Calculated properties

Pb4SSe2Te (Pmm2) by PET-OMat-S (machine-learned potential) → mean atomic volume 31.2 Å^3/atom
Co₆Ge₆Nb (P6/mmm) by MACE-MPA-0 (machine-learned potential) → E_f -0.22 eV/atom
Cd₃S₄Se₂Zn₃ (P3m1) by PET-MAD-S 1.6 (machine-learned potential) (remark: without LO-TO splitting) → maximum zone-center phonon frequency (no LO-TO splitting) 336 cm⁻¹
AgCo₂Ni (P4/mmm) by DFT-PBE → unscreened plasma frequency along c 6.436 eV, directionally averaged resistivity–mean free path product 6.611 10⁻¹⁶ Ω m², (ρλ)_ab 7.353 10⁻¹⁶ Ω m², (ρλ)_c 5.500 10⁻¹⁶ Ω m²
N₅NbTi₄ (C2/m) by DFT-PBE → a-axis length 10.06 Å, unit-cell edge length b 3.026 Å, c lattice constant 7.435 Å, ρ 5.981 g/cm3, average distance from each atom to its closest neighbor 2.115 Å, lattice angle β of the conventional cell 119.6 degrees
CdO₂Pb, two-dimensional structure by DFT-PBE (remark: doubtful) → electron affinity (EA) 2.40 eV
Bi₂Eu₅P₂ (Cmce) by PBE+U → maximum local spin moment 6.720 μ_B
β-NaS by DFT-PBE → mean atomic volume 22.7 Å^3/atom [expt.: NaS (R-3m): volume 26.23 Å³/atom (diffraction)]
LiZrNbCo (Pmm2) by DFT-PBE (remark: without LO-TO splitting) → maximum zone-center phonon frequency (no LO-TO splitting) 491 cm⁻¹
BiHf₂KS₆ (P4/mmm) by MACE-MPA-0 (machine-learned potential) → mean atomic volume 24.6 Å^3/atom
BrCs₂IO₆ (Cm) by r2SCAN+D4 → mh* (harmonic average over directions) 1.127 mₑ
As₂O₇Pb₂ (Fd-3m) by SevenNet-0 (machine-learned potential) → lowest ω_opt(Γ) (< 0 if imaginary) -124.7 cm⁻¹